DFT results

## Sr3Sn2O7 [Cmcm]
r2SCAN-L results
calculated width of the largest electronic gap close to E_F: 2.781 eV
calculated energy separation between the highest filled and lowest empty states: 2.781 eV

## fergusonite LaNbO4 [C2/c, #15], aluminum atom occupying a niobium lattice site, 1/4 substitution
r2SCAN results
calculated width of the largest electronic gap close to E_F: 3.438 eV
calculated energy separation between the highest filled and lowest empty states: 0.587 eV
lab value: undoped LaNbO4 (monoclinic fergusonite, C2/c): band gap = 4.35 eV (powder, UV-vis diffuse reflectance)

## ilmenite-type ZnGeO3, hafnium atom occupying a zinc lattice site, 1/8 substitution
PBEsol0 results
remark: doubtful
calculated width of the largest electronic gap close to E_F: 2.593 eV

## K2SrZn2S4 [C2/m, #12], neutral strontium self-interstitial, supercell of 27 atoms
HSE06 results
calculated width of the largest electronic gap close to E_F: 1.902 eV
calculated energy separation between the highest filled and lowest empty states: 1.902 eV

## stillwellite-type SrBPO5, neutral oxygen vacancy defect (next to 2 B), supercell of 24 atoms
HSE06 results
calculated width of the largest electronic gap close to E_F: 6.041 eV
calculated energy separation between the highest filled and lowest empty states: 6.041 eV

## Ga5Al3P2As6 [Pm, #6]
HSE06 results
calculated width of the largest electronic gap close to E_F: 1.889 eV
calculated energy separation between the highest filled and lowest empty states: 1.889 eV

## Hf2ZrS3Se3 [R3, #146], vanadium atom occupying a zirconium lattice site, 1/4 substitution
HISS results
remark: doubtful
calculated width of the largest electronic gap close to E_F: 1.329 eV

## Hg3Zn2SeTe4 [Imm2, #44], neutral zinc vacancy defect (next to 4 Te), supercell of 30 atoms
HSE06 results
calculated width of the largest electronic gap close to E_F: 0.570 eV
calculated energy separation between the highest filled and lowest empty states: 0.000 eV

## chalcopyrite CuGaTe2 [I-42d], Pt substituting for Ga, 1 in 8
HSE06 results
calculated width of the largest electronic gap close to E_F: 0.689 eV
calculated energy separation between the highest filled and lowest empty states: 0.000 eV
lab value: undoped CuGaTe2 (I-42d): band gap = 1.2 eV

## Pb4S2SeTe [Pm], neutral Se vacancy, 32-atom cell
HSE06 results
calculated width of the largest electronic gap close to E_F: 0.430 eV
calculated energy separation between the highest filled and lowest empty states: 0.430 eV

## stishovite (SiO2) [P42/mnm, #136], hydrogen atom occupying an oxygen lattice site, doped with 6.25% hydrogen
HSE06 results
calculated width of the largest electronic gap close to E_F: 4.841 eV
calculated energy separation between the highest filled and lowest empty states: 1.607 eV
total spin moment m_s of the cell: 1 μ_B
largest single-site spin moment (m_max): 0.207 μ_B
lab value: undoped SiO2 (P42/mnm): optical gap = 8.75 eV (single crystal, 290 K, optical absorption threshold)

## rhombohedral BiFeO3 [R3c, #161], zinc atom occupying a bismuth lattice site, 1/6 substitution
HSE06 results
calculated width of the largest electronic gap close to E_F: 2.389 eV
calculated energy separation between the highest filled and lowest empty states: 0.243 eV
total spin moment m_s of the cell: 1 μ_B
largest single-site spin moment (m_max): 4.105 μ_B

## Cu2CdGeS2Te2 [C2], Zn substituting for Cd, 1 in 4
HSE06 results
calculated width of the largest electronic gap close to E_F: 1.126 eV
calculated energy separation between the highest filled and lowest empty states: 1.126 eV

## BeZn6S4Te3 [Cm], neutral Te vacancy (next to 2 Be and 2 Zn), 28-atom cell
LDA results
calculated width of the largest electronic gap close to E_F: 0.948 eV
calculated energy separation between the highest filled and lowest empty states: 0.948 eV

## cubic pyrochlore Ca2Ta2O7
v2-sregTM results
calculated width of the largest electronic gap close to E_F: 2.541 eV
calculated energy separation between the highest filled and lowest empty states: 2.541 eV

## MoO2 [R3m], P substituting for O (site 1 of 2), 1 in 24
HSE06+D3(BJ) results
calculated width of the largest electronic gap close to E_F: 0.784 eV
calculated energy separation between the highest filled and lowest empty states: 0.000 eV

## perovskite-type CdGeO3, bismuth atom occupying a germanium lattice site, 1/8 substitution
DD-r2SCANH results
calculated width of the largest electronic gap close to E_F: 1.234 eV
calculated energy separation between the highest filled and lowest empty states: 1.075 eV
total spin moment m_s of the cell: 1 μ_B
largest single-site spin moment (m_max): 0.175 μ_B

## ZnAs2 [P21/c, #14], lead atom occupying a zinc lattice site (site 2 of 2), 1/8 substitution
evGW0@r2SCAN results
calculated width of the largest electronic gap close to E_F: 0.321 eV
calculated energy separation between the highest filled and lowest empty states: 0.321 eV
lab value: undoped ZnAs2 (P21/c): band gap = 0.9 eV (298 K)

## Cd3ZnSn2O8 [Pm], neutral Sn vacancy (site 1 of 2), 28-atom cell
HISS results
remark: doubtful
calculated width of the largest electronic gap close to E_F: 1.180 eV

## PbBiVO5 [P-1], neutral V vacancy, 32-atom cell
HSE06 results
calculated width of the largest electronic gap close to E_F: 1.654 eV
calculated energy separation between the highest filled and lowest empty states: 1.654 eV
total spin moment m_s of the cell: 1 μ_B
largest single-site spin moment (m_max): 0.437 μ_B

## monoclinic CaGe2O5
LDA results
calculated width of the largest electronic gap close to E_F: 2.698 eV
calculated energy separation between the highest filled and lowest empty states: 2.698 eV

## Ga5Al3P8 [Cm, #8], germanium atom occupying a phosphorus lattice site (site 4 of 8), 1/16 substitution
LDA results
remark: doubtful: the moment doesn't fit the electron count, so bands are partly filled on this k-mesh
calculated width of the largest electronic gap close to E_F: 0.874 eV
calculated energy separation between the highest filled and lowest empty states: 0.000 eV

## Hf2ZrSn2Se10 [P-1, #2], bromine atom occupying a selenium lattice site (next to 1 Hf and 2 Sn), 1/20 substitution
HSE06+D3(BJ) results
calculated width of the largest electronic gap close to E_F: 0.399 eV
calculated energy separation between the highest filled and lowest empty states: 0.000 eV

## MgSn2ZnO4 [Pm, #6], neutral zinc vacancy defect, supercell of 32 atoms
HSE06+D3(BJ) results
calculated width of the largest electronic gap close to E_F: 1.282 eV
calculated energy separation between the highest filled and lowest empty states: 0.628 eV